Calculated properties

r2SCAN+D3(BJ)+SOC gives ThRu2Ge2 (I4/mmm, no. 139) a DOS within ~0.2 eV of EF of 0.445 states/eV per atom. RPBE gives S substituting for I in Sr2H3I (P-3m1) (1 in 4) (remark: doubtful: the moment doesn't fit the electron count, so bands are partly filled on this k-mesh) a total spin magnetic moment of the cell of 0.553 μB and a largest atomic spin magnetic moment of 0.027 μB. DFT-PBEsol gives a neutral vacancy on the sulfur sublattice (site 4 of 4) in Be2Zn3S4Se (R3m, no. 160) (cell size N_atoms = 40) a calculated largest Eg near the Fermi energy of 0.793 eV and a calculated energy gap between occupied and unoccupied states of 0.793 eV. PBE+D3(BJ) predicts that a sheet of monoclinic InSe (C2/m) (1 layer) has a CBM depth below vacuum of 3.70 eV. In the lab, InSe (layered, R3m) shows an electron affinity of 4.45 eV (few layers). DFT-PBEsol predicts that silicon on the nitrogen site (next to 1 Al, 2 In and 3 Sc) in Sc2InAl2N5 (C2/m, no. 12) (1 of 15 replaced) (remark: doubtful: the moment doesn't fit the electron count, so bands are partly filled on this k-mesh) has a total spin magnetic moment of the cell of 0.552 μB and a largest atomic spin magnetic moment of 0.099 μB. DFT-PBE predicts that Na3Bi (110) (Fm-3m, no. 225) (16.1 Å thick film) has a calculated E_gap of 0.00 eV. When Na3Bi (6-layer polytype, P63/mmc) is measured, the band gap is 0.07 eV (film, 3 layers, 4.5 K, scanning tunnelling spectroscopy). DFT-PBEsol predicts that RbNaTiF6 (110) (F-43m, no. 216) (6.0 Å thick film) (remark: doubtful: it includes the strain energy of another functional's geometry) has a specific surface energy of 0.27 J/m². r2SCAN+rVV10 gives arsenic on the sulfur site (site 3 of 4) in Sb4S4BrI3 (Pm, no. 6) (1 of 8 replaced) (remark: doubtful) a total spin magnetic moment of the cell of 1 μB. DFT (r2SCAN) gives SrCd2Sb2 (11-20) (P-3m1, no. 164) (4.7 Å thick film) a CBM depth below vacuum of 3.05 eV. DFT-PBE gives a neutral indium-on-gallium antisite (site 3 of 4) in InGa4AlN6 (P3m1, no. 156) (pure-element reservoirs, 36-atom supercell) an E_f of 1.34 eV. DFT-PBE gives MoPH (11-20) (P-6m2, no. 187) (4.5 Å thick film) a specific surface energy of 1.56 J/m². DFT-PBE gives tungsten on the niobium site in Ta2NbC3 (C2/m, no. 12) (1 of 5 replaced) an a-axis length of 5.477 angstrom, a lattice parameter b of 9.494 angstrom, a c lattice constant of 3.162 angstrom, an average distance from the dopant site to its 6 nearest neighbors of 2.228 angstrom and a per-atom volume change ΔV/V0 of -0.498 %. DFT-PBEsol gives α-quartz GeO2 (P3221) a calculated E_gap of 3.37 eV. As measured, it has a band gap of 6.6 eV (hexagonal, quartz type). DFT-PBEsol predicts that a neutral native antimony interstitial in Li2BiSbO6 (R3, no. 146) (cell size N_atoms = 40) has a largest displacement of a host atom of 3.072 angstrom. MACE-MPA-0 (machine-learned potential) predicts that AlAg3 (Pm-3m, no. 221) has a compression modulus of 82 GPa. vdW-DF-C09 gives zirconium on the titanium site (site 2 of 2) in LiTi3S6 (P-3m1, no. 164) (1 of 9 replaced) (remark: doubtful) a DOS within ~0.4 eV of EF of 0.343 states/eV per atom. hybrid DFT (HSE06) gives Mg2SnS3 (010) (Immm, no. 71) (8.2 Å thick film) an ionization potential (IP) of 4.70 eV. HSE06@PBE predicts that GeSi2N4 (Pm, no. 6) has a calculated largest Eg near the Fermi energy of 5.106 eV and a calculated energy gap between occupied and unoccupied states of 5.106 eV. DFT-PBE predicts that α-KHF2 (100) (I4/mcm, no. 140) (5.5 Å thick film) has an ionization potential (IP) of 8.26 eV. PET-MAD-S 1.6 (machine-learned potential) gives YSc2InN4 (I4/mmm, no. 139) an average volume per atom of 12.6 Å³/atom. DFT-PBEsol gives Fe4Ni (I4/mmm, no. 139) a DOS within ~0.2 eV of EF of 0.961 states/eV per atom, a spin polarization near the Fermi level of -60.82 % and a largest atomic spin magnetic moment of 2.764 μB. DFT-PBE predicts that TiMoSi4 (110) (F222, no. 22) (4.1 Å thick film) has a specific surface energy of 2.09 J/m². DFT (LDA) predicts that a slab model of the (110) surface of HfC (~14 Å thick) has an a-axis length of 3.236 angstrom, a lattice parameter b of 4.577 angstrom, a mean nearest-neighbour (NN) spacing of 2.237 angstrom and a separation of the outermost nuclei along the surface normal of 12.83 angstrom. DFT-PBEsol predicts that ScHfSi (P63/mmc, no. 194) has a DOS within ~0.2 eV of EF of 0.968 states/eV per atom. HSE06@PBE predicts that a two-dimensional structure of PbSnI6 (R3, no. 146) (2-layer slab) has an ionization potential (IP) of 6.60 eV. DFT-PBE predicts that a neutral C vacancy (next to 2 Mo, 1 Nb and 3 Zr) in Zr2NbMoC4 (C2/m) (32-atom cell) has an avg. 1NN radial relaxation around the defect (+ outward, − inward) of 0.122 angstrom and a largest displacement of a host atom of 0.189 angstrom. rVV10 predicts that bromine on the sulfur site (next to 2 Si) in SnSiS4 (P-4m2, no. 115) (1 of 16 replaced) (remark: doubtful) has a total spin magnetic moment of the cell of 0.333 μB and a largest atomic spin magnetic moment of 0.040 μB. DFT (r2SCAN) gives HfMoN2 (P-6m2, no. 187) an a-axis length of 2.984 angstrom, a c lattice constant of 5.576 angstrom, a theoretical density of 11.68 g/cm3, a mean nearest-neighbour (NN) spacing of 2.194 angstrom and an average distance between Mo and its 6 nearest neighbours of 2.171 angstrom. DFT (LDA) gives a two-dimensional structure of BiSbSeTe2 (R3m, no. 160) (1-layer) a CBM depth below vacuum of 4.42 eV. DFT (r2SCAN) gives ZrTa4C5 (R-3m, no. 166) a DOS within ~0.4 eV of EF of 0.257 states/eV per atom. DFT-PBEsol predicts that SnGe3 (11-20) (P3m1, no. 156) (H-terminated 8.3 Å slab) has a CBM depth below vacuum of 3.52 eV. DFT-PBEsol gives bismuth on the zinc site in MgZnO2 (R-3m, no. 166) (1 of 8 replaced) a calculated largest Eg near the Fermi energy of 1.476 eV and a calculated energy gap between occupied and unoccupied states of 0.000 eV. In the lab, Mg0.5Zn0.5O (alloy) shows a band gap of 4.5 eV (film).